## tetragonal strontium actinium gallium oxide (SrAcGaO4) [I4mm]
HSE06 results
calculated energy band gap: 4.89 eV

## cubic Y2IrRh intermetallic [Fm-3m]
r2SCAN+D3(BJ)-ATM results
cell volume per atom: 19.7 Å3/atom

## tetragonal tin silicide (SnSi7) [P-4m2], +1.2% equibiaxial strain in (001)
rSCAN results
strain energy: 3.055 meV atom⁻¹
average in-plane stress (tensile positive): 1.875 GPa

## NbPt2 [Immm]
PBEsol results
cell volume per atom: 15.5 Å3/atom
observed: volume 15.60 Å³/atom (diffraction)